Computed values

r2SCAN gives trigonal NiPt2 in P-3m1, #164 a volume per atom of 14 Å3/atom.

r²SCAN+rVV10 gives triclinic C18H18N4O8S2Zn in P-1, #2 a volume per atom of 9 Å3/atom.

r2SCAN gives cubic Al18Mg3W2 in Fd-3m, #227 a volume per atom of 17 Å3/atom.

r²SCAN+rVV10 gives monoclinic Br2FY2 in C2/m, #12 a volume per atom of 26 Å3/atom.

r2SCAN gives hexagonal CuGeTb in P63mc, #186 a volume per atom of 19 Å3/atom.

r²SCAN+rVV10 predicts that rhombohedral As2PbSn2 in R-3m, #166 has a volume per atom of 26 Å3/atom.

r2SCAN gives orthorhombic Ge3HfPt3Sc2 in Amm2, #38 a volume per atom of 17 Å3/atom.

r2SCAN predicts that monoclinic In9Ni2 in P2/m, #10 has a volume per atom of 23 Å3/atom.

r2SCAN predicts that rhombohedral CrMn2Se6V in R3, #146 has a volume per atom of 21 Å3/atom.

r²SCAN+rVV10 gives Cs2Li2NbTe4 in C222 a volume per atom of 36 Å3/atom.

r²SCAN+rVV10 gives tetragonal K2Po4RaSn in I-42m, #121 a volume per atom of 40 Å3/atom.

r2SCAN gives cubic MnZn6 in Fm-3m, #225 a volume per atom of 15 Å3/atom.

r2SCAN gives orthorhombic Mn2NZn in Cmcm, #63 a volume per atom of 12 Å3/atom.

r²SCAN+rVV10 predicts that monoclinic AuCs3O2 in P21/c, #14 has a volume per atom of 28 Å3/atom. When it is measured, the volume is 28.83 Å³/atom (diffraction).

r²SCAN+rVV10 predicts that monoclinic C6H16Cl2N2Pd in Cc, #9 has a volume per atom of 9 Å3/atom. Experimentally, it has a volume of 9.48 Å³/atom (100 K, diffraction).

r²SCAN+rVV10 predicts that monoclinic CeNa3Te6Th2 in C2/m, #12 has a volume per atom of 32 Å3/atom.

r2SCAN gives hexagonal Cu2Ga2HfY in P-6m2, #187 a volume per atom of 18 Å3/atom.

r2SCAN gives orthorhombic Al3Cu in Pnma, #62 a volume per atom of 15 Å3/atom.

r²SCAN+rVV10 predicts that orthorhombic osmium tetrabromide in Pbca, #61 has a volume per atom of 28 Å3/atom.

r2SCAN predicts that MgHf4Se8 in C2/m has a volume per atom of 24 Å3/atom.

r2SCAN predicts that tetragonal Pd4Sb4Ti2Zr in I-42m, #121 has a volume per atom of 22 Å3/atom.

r2SCAN gives cubic InIrMgZr in F-43m, #216 a volume per atom of 18 Å3/atom.

r2SCAN predicts that Ba2PdAg in P21/m has a volume per atom of 33 Å3/atom.

r2SCAN predicts that hexagonal Ga3Mg3Rh2Ru in P-62m, #189 has a volume per atom of 15 Å3/atom.

r²SCAN+U+rVV10 predicts that monoclinic Cl12MgMn5 in C2/m, #12 has a volume per atom of 23 Å3/atom.

r²SCAN+rVV10 gives CsLuS2 in P63/mmc a volume per atom of 27 Å3/atom.

r2SCAN gives TaW4Mo4 in I4/mmm a volume per atom of 16 Å3/atom.

r²SCAN+rVV10 gives C4H6EuN3O7 in P3221 a volume per atom of 10 Å3/atom. When it is measured, the volume is 10.13 Å³/atom (293 K, diffraction).

r2SCAN gives cubic HoNiSb in F-43m, #216 a volume per atom of 21 Å3/atom. As measured, it has a volume of 20.46 Å³/atom (diffraction).

r²SCAN+U gives monoclinic Fe2O8Sr3Y in Cm, #8 a volume per atom of 13 Å3/atom.

r²SCAN+rVV10 gives orthorhombic AuInPtTe3 in Cmcm, #63 a volume per atom of 25 Å3/atom.

r²SCAN+rVV10 gives tetragonal Cl5KRb2Zn in I4/mcm, #140 a volume per atom of 29 Å3/atom.